Computed values

| crystal | space group | case | functional | remark | result | lab value |
|---|---|---|---|---|---|---|
| PtSb4 | Ccce | - | LDA | - | mean atomic volume 24.2 Å3/atom | - |
| InGaO3 | R32 | - | SevenNet-l3i5 (machine-learned potential) | - | mean atomic volume 11.6 Å3/atom | InGaO3 (P63/mmc): volume 11.42 Å³/atom (diffraction) |
| InGaAlP3 | P3m1 | P3m1 order with 0% unlike pairs | PBE | - | mean atomic volume 22.6 Å3/atom | - |
| ordered Sn0.5Si0.5O2 | Cmmm | under biaxial strain of -4.5% in the (100) plane, other dimensions fixed | rigid-ion Morse (force field) | - | lowest zone-centre optic mode frequency (negative when imaginary) 157.0 cm^-1 | - |
| Ti3VO8 | C222 | - | PBEsol | - | total magnetic moment per atom 0.08 μB/atom | - |
| TaVS5 | I4mm | at 2 GPa | PBE | - | mean atomic volume 30.8 Å3/atom | - |
| rock-salt TaC | Fm-3m | - | rVV10 | - | bulk modulus B_0 311 GPa | bulk modulus 344 GPa (room-temperature experiment of Brown et al. 1966) |
| Pr4Mn3Ge16 | P4/mmm | - | PBE | - | mean atomic volume 19.4 Å3/atom | - |
| ordered In0.5Ga0.5N | Cm | - | PBEsol | without LO-TO splitting | highest optical phonon frequency at Γ 666 cm^-1 | - |
| Pb5HfCr4O15 | Cmm2 | - | PBE+U | - | formation energy -1.99 eV/atom | - |
| ZrRuNiSi2 | I-4m2 | - | PBE | - | ρ_0λ within the basal plane 15.88 10⁻¹⁶ Ω m²; ρ_0λ along c 8.938 10⁻¹⁶ Ω m²; Poisson's ratio from the Hill-averaged bulk and shear moduli 0.284; longitudinal sound speed in the polycrystalline material 6.634 km s⁻¹; speed of sound (shear waves, polycrystal) 3.643 km s⁻¹; θ_D from elastic constants 493.6 K | - |
| ordered ZnS0.5Se0.5 | P3m1 | - | HSE06 | - | calculated smallest valence-to-conduction band gap at the same k-point 2.737 eV | - |
| Fe3CoB4 | Pm | -3.6% axial strain in the [010] direction | SevenNet-l3i5 (machine-learned potential) | - | mean atomic volume 7.9 Å3/atom | - |
| ordered NbAs0.25P0.75 | C2 | ε_biax = -1% in the (001) plane | LDA | - | longest Nb bond length in the first coordination shell 2.553 Å; (001) out-of-plane strain 0.419 % | - |
| ordered W0.75Mo0.25Se2 | Imm2 | ε_biax = -1.5% in the (010) plane | TPSS | - | hole effective mass (harmonic mean over directions) 0.963 m₀ | - |
| Cr2Se3 | R-3 | - | AM05 | - | DOS within ~0.2 eV of E_F 0.168 states/eV per atom; largest local magnetic moment (spin contribution) 2.638 Bohr magnetons | ordered moment 2.6 μB (for Cr, 6.5 K, quoted from the magnetic structure study of Adachi et al.) |